DFT results

trigonal Cd₂Zn₄S₃Se₃ (P3m1) (+1% biaxial strain in the (10-10) plane, other dimensions held) was studied in DFT (r2SCAN) (remark: without LO-TO splitting), where its ω_max(Γ) equals 317 cm-1.

Within DFT (r2SCAN), rhombohedral In₆NP₄As (R3) (-1% biaxial strain in the (0001) plane) (remark: without LO-TO splitting) is found to have an ω_max(Γ) of 470 cm-1.

Within DFT (PBEsol), orthorhombic HfTiSi₂O₈ (C222) (-1.5% uniaxial strain along [010]) (remark: without LO-TO splitting) is found to have an ω_max(Γ) of 891 cm-1.

Within DFT (PBEsol), rhombohedral In₅PSb₄ (R3m) (+1.5% biaxial strain in the (0001) plane) (remark: without LO-TO splitting) is found to have an ω_max(Γ) of 287 cm-1.

tetragonal Sc₃Rh₂Ag (P4/mmm) was studied in MACE-MPA-0 (machine-learned potential) (remark: without LO-TO splitting), where its ω_max(Γ) equals 231 cm-1.

Within PET-OMat-S (machine-learned potential), hexagonal Ti₄SiC₂As (P-6m2) (remark: without LO-TO splitting) is found to have an ω_max(Γ) of 606 cm-1.

Within PET-OMat-S (machine-learned potential), CaGeTe2 (R-3m) (remark: without LO-TO splitting) is found to have an ω_max(Γ) of 184 cm-1.

Within MACE-MPA-0 (machine-learned potential), orthorhombic ruthenium monosilicide (RuSi) (Pnma) (on the lattice of NiSi) (remark: without LO-TO splitting) is found to have an ω_max(Γ) of 470 cm-1.

Within BEEF-vdW, cubic Cs₂CdSnBr₆ (Fm-3m) (remark: without LO-TO splitting) is found to have an ω_max(Γ) of 153 cm-1.

Within DFT (r2SCAN), hcp Au (P63/mmc) (remark: without LO-TO splitting) is found to have an ω_max(Γ) of 138 cm-1.

Within r²SCAN+rVV10, triclinic Ge₂SSe₃ (P-1) (remark: without LO-TO splitting) is found to have an ω_max(Γ) of 334 cm-1.

Within SevenNet-0 (machine-learned potential), tetragonal YZr₂N₃ (I4/mmm) (-0.5% biaxial strain in the (001) plane) (remark: without LO-TO splitting) is found to have an ω_max(Γ) of 458 cm-1.

Within DFT (PBEsol), tetragonal Ba₅In (P4/mmm) (+2.4% biaxial strain in the (100) plane, other dimensions held) (remark: without LO-TO splitting) is found to have an ω_max(Γ) of 83 cm-1.

orthorhombic aluminum niobate (AlNbO₄) (Pnc2) was studied in revPBE0 (remark: without LO-TO splitting), where its ω_max(Γ) equals 891 cm-1.

Within r²SCAN+D3(BJ)-ATM, CuAl3P2Se2 (P-4m2) (remark: without LO-TO splitting) is found to have an ω_max(Γ) of 459 cm-1.

Within hybrid DFT (HSE06), tetragonal BaCaPF (P4/nmm) (remark: without LO-TO splitting) is found to have an ω_max(Γ) of 310 cm-1.

tetragonal NaLiAl₂Te₄ (I-4) was studied in PET-OMAD-S+D3(BJ) (machine-learned potential) (remark: without LO-TO splitting), where its ω_max(Γ) equals 338 cm-1.

Within hybrid DFT (HSE06), cubic Li₃Ga (Fm-3m) (-3.6% biaxial strain in the (110) plane) (remark: without LO-TO splitting) is found to have an ω_max(Γ) of 435 cm-1.

Within DFT (r2SCAN), trigonal ScCuSe₂ (P-3m1) (remark: without LO-TO splitting) is found to have an ω_max(Γ) of 277 cm-1.

Within PET-OMat-S+D3(BJ) (machine-learned potential), rhombohedral chromium silicon telluride (CrSiTe₃) (R-3) (remark: without LO-TO splitting) is found to have an ω_max(Γ) of 500 cm-1. In the lab, it shows a highest zone-centre phonon of 518 cm⁻¹ (at a low temperature, by Raman spectroscopy, on a single crystal).

Within MACE-MPA-0 (machine-learned potential), HfAgSn (P63mc) (remark: without LO-TO splitting) is found to have an ω_max(Γ) of 187 cm-1.

trigonal YTlPbI₆ (P312) was studied in hybrid DFT (HSE06) (remark: without LO-TO splitting), where its ω_max(Γ) equals 156 cm-1.

rhombohedral FeGeF₆ (R-3) was studied in DFT (r2SCAN) (remark: doubtful: the run may have ended in a false, metastable or unconverged electronic or spin state; without LO-TO splitting), where its ω_max(Γ) equals 636 cm-1.

monoclinic B₂BrI₅ (Pm) was studied in rVV10 (remark: without LO-TO splitting), where its ω_max(Γ) equals 708 cm-1.

Within DFT (r2SCAN), orthorhombic SrYLiSe₃ (Cmcm) (remark: without LO-TO splitting) is found to have an ω_max(Γ) of 413 cm-1.

Within DFT (PBEsol), monoclinic CsRbH₂S₂ (Pm) (+1.5% biaxial strain in the (100) plane) (remark: doubtful: the differences between the cells may be largely numerical noise or rounding; without LO-TO splitting) is found to have an ω_max(Γ) of 2568 cm-1.

SrAg2Sn3 (P6/mmm) was studied in MACE-MPA-0 (machine-learned potential) (remark: without LO-TO splitting), where its ω_max(Γ) equals 124 cm-1.

Sc6NiRu2Ir3 (C2/m) (+3% uniaxial strain along [010]) was studied in CHGNet 0.3.0 (machine-learned potential) (remark: without LO-TO splitting), where its ω_max(Γ) equals 188 cm-1.

Within SevenNet-0+D3(BJ) (machine-learned potential), rhombohedral MgS₂O₆ (R3) (remark: without LO-TO splitting) is found to have an ω_max(Γ) of 1161 cm-1.

Within r²SCAN+D3(BJ), tetragonal SNF (P-42₁c) (at 1 GPa) (remark: without LO-TO splitting) is found to have an ω_max(Γ) of 1165 cm-1.

orthorhombic NbMo₂Ir (Ama2) was studied in PET-OMAD-S (machine-learned potential) (remark: without LO-TO splitting), where its ω_max(Γ) equals 285 cm-1.

Within PET-OMAD-S (machine-learned potential), Nb4W3Mo2 (P-3m1) (remark: without LO-TO splitting) is found to have an ω_max(Γ) of 238 cm-1.